DFT results

Calculations on Ni2Mo3O8 [P63mc] with PBE+U yield a volume per atom of 11.3 Å³/atom.
Calculations on L12 ZrRh3 with MS2 yield a volume per atom of 15.0 Å³/atom. In the lab, it shows a volume of 15.06 Å³/atom (diffraction).
With HSEsol, we obtain for monoclinic Cl4 Te1 [C2/c, monoclinic] a volume per atom of 34.0 Å³/atom. In experiments on Cl4 Te1 (C2/c), the volume is 29.59 Å³/atom (173 K, diffraction).
Calculations on orthorhombic Cs2 Ge3 Se8 Zn1 [P212121, orthorhombic] with DFT (PBEsol) yield a volume per atom of 29.8 Å³/atom. Measurements on it find a volume of 30.14 Å³/atom (293 K, diffraction).
With r2SCAN+rVV10, we obtain for Ni3Si [Pm-3m] a volume per atom of 10.3 Å³/atom.
Calculations on cubic O7 Ti2 Yb2 [Fd-3m, cubic] with MS2 yield a volume per atom of 11.4 Å³/atom. Experimentally, it has a volume of 11.48 Å³/atom (293 K, diffraction).
With r2SCAN meta-GGA, we obtain for monoclinic Ag2 Ge1 In2 Se6 [Cc, monoclinic] a volume per atom of 26.8 Å³/atom. Measurements on Ag2 Ge1 In2 Se6 (Cc) find a volume of 25.76 Å³/atom (diffraction).
Calculations on MnPSe3 [R-3] with PBE0 yield a volume per atom of 26.8 Å³/atom.
Calculations on rock-salt LiBr [Fm-3m] with r2SCAN0 yield a volume per atom of 20.4 Å³/atom. Experimentally, LiBr (Fm-3m) has a volume of 20.81 Å³/atom (diffraction).
With vdW-DF2, we obtain for Heusler Rh2MnGe a volume per atom of 15.2 Å³/atom.
Calculations on cubic Ag1 I1 [F-43m, cubic] with DFT (PBE) yield a volume per atom of 36.4 Å³/atom. In experiments on it, the volume is 34.31 Å³/atom (diffraction).
Calculations on L12 ScRh3 with rVV10 yield a volume per atom of 15.5 Å³/atom. In experiments on ScRh3 (Pm-3m), the volume is 14.83 Å³/atom (diffraction).
With HSE06 hybrid DFT, we obtain for cubic Cu1 S4 V2 [Fd-3m, cubic] a volume per atom of 17.4 Å³/atom.
Calculations on Mg2Cu [Fddd] with optB86b-vdW yield a volume per atom of 17.9 Å³/atom. Experimentally, it has a volume of 18.22 Å³/atom (diffraction).
With revTPSS, we obtain for trigonal Ge2 Sr1 [P-3m1, trigonal] a volume per atom of 25.0 Å³/atom. In the lab, it shows a volume of 25.11 Å³/atom (diffraction).
With revTPSS, we obtain for cubic Bi4 Ge3 O12 [I-43d, cubic] a volume per atom of 15.5 Å³/atom. Experiment gives it a volume of 15.34 Å³/atom (diffraction).